LaRuSi3 [I4mm] | r²SCAN | calculated electronic band gap 0.00 eV [observed: band gap 0 eV (a metal, no gap)]
RuZn3 [Pm-3m] | r²SCAN | density ρ 9.24 g cm⁻³ | cohesive energy per atom 2.85 eV/atom | density of states at the Fermi level 0.33 per eV per atom
europium(II) metaborate (EuB2O4) [C2/c] | r²SCAN | density ρ 4.63 g cm⁻³ | decomposition energy ΔE_d (compound minus competing phases) 7 meV per atom | cohesive energy per atom 6.57 eV/atom [observed: EuB2O4 (Pbcn): density 4.61 g/cm³]
Cd4Bi5 [R-3m] | r²SCAN | total magnetic moment per atom 0.00 μB per atom
Mn2CrO4 [Fd-3m] | r²SCAN | density ρ 4.89 g cm⁻³ | cohesive energy per atom 5.04 eV/atom | density of states at the Fermi level 0.014 per eV per atom
Ca2TiS4 [Cmmm] | r²SCAN | total magnetic moment per atom 0.00 μB per atom
C2N2SeS2 [Pnma] | r2SCAN+D4 | average volume per atom 19.4 Å³ per atom [observed: volume 20.39 Å³/atom (diffraction)]
Li5Mn2Ir7Ga6 [P-4m2] | PBE | density ρ 11.58 g cm⁻³ | decomposition energy ΔE_d (compound minus competing phases) 6 meV per atom | cohesive energy per atom 4.55 eV/atom | density of states at the Fermi level 0.43 per eV per atom
rubidium strontium fluoride (RbSrF3) [Pnma] | r²SCAN | density ρ 3.80 g cm⁻³ | decomposition energy ΔE_d (compound minus competing phases) 41 meV per atom | cohesive energy per atom 4.69 eV/atom
(P4S3)(NH3) [P21/m] | r2SCAN+D4 | calculated electronic band gap 2.59 eV
Na2GeTeO6 [Fm-3m] | r²SCAN | density ρ 5.32 g cm⁻³ | cohesive energy per atom 4.04 eV/atom | density of states at the Fermi level 0.03 per eV per atom
Rb2Ni3As4 [Fmmm] | r2SCAN+rVV10 | formation energy per atom -0.26 eV/atom
EuIrGaSn [Amm2] | r²SCAN | density ρ 10.16 g cm⁻³ | decomposition energy ΔE_d (compound minus competing phases) 31 meV per atom | cohesive energy per atom 4.51 eV/atom | density of states at the Fermi level 0.71 per eV per atom
cupric sulfide (CuS) [F-43m] | PBE | average volume per atom 17.7 Å³ per atom [observed: CuS (P63/mmc): volume 17.01 Å³/atom (diffraction)]
NiFeO(AsO4) [C2/m] | r2SCAN+U | largest local moment 3.82 μB | saturation magnetisation μ_0M_s 0.00 T | energy gain of the FM state over the most stable alternative spin configuration -48 meV per magnetic atom
GdSb2 [Cmce] | r2SCAN+rVV10 | bulk modulus B 64 GPa